Simulation summary

Mg2ZnS2Se (I4mm) by r²SCAN → volume 18 Å³ per atom
Li2PtH6 (Fm-3m) by DFT-LDA → volume 8 Å³ per atom
KLaHfTiO6 (F-43m) by MACE-MPA-0 (machine-learned potential) → volume 13 Å³ per atom
CdZn4Se4Te (R3m) by Stillinger-Weber (force field) → volume 25 Å³ per atom
TiCoGeSi (Pmn21) by DFT-LDA → volume 13 Å³ per atom
La3Cu2Ga4 (C2/m) by GGA-PBEsol → volume 21 Å³ per atom
MgIrZn2O6 (R3), at 5 GPa by PET-OMat-S (machine-learned potential) → volume 11 Å³ per atom
MoCo4Al5 (P4/mmm), ε_biax = +2.4% in the (001) plane by GGA-PBEsol → volume 12 Å³ per atom
CO2 (P6222) by PET-OMat-S (machine-learned potential) → volume 8 Å³ per atom [lab value: CO2 (Pa-3): volume = 14.82 Å³/atom (150 K, diffraction)]
CaGe2O5 (P-1), under an applied pressure of 3 GPa by GGA-PBEsol → volume 11 Å³ per atom [lab value: CaGe2O5 (P-1) at ambient pressure: volume = 11.35 Å³/atom (diffraction)]
LiNbO2 (P63/mmc), -1.5% uniaxial strain along [1-100] by GGA-PBEsol → volume 9 Å³ per atom [lab value: unstrained LiNbO2 (P63/mmc): volume = 9.66 Å³/atom (diffraction)]
Ba2HfBiO6 (C2/m) by GGA-PBEsol → volume 15 Å³ per atom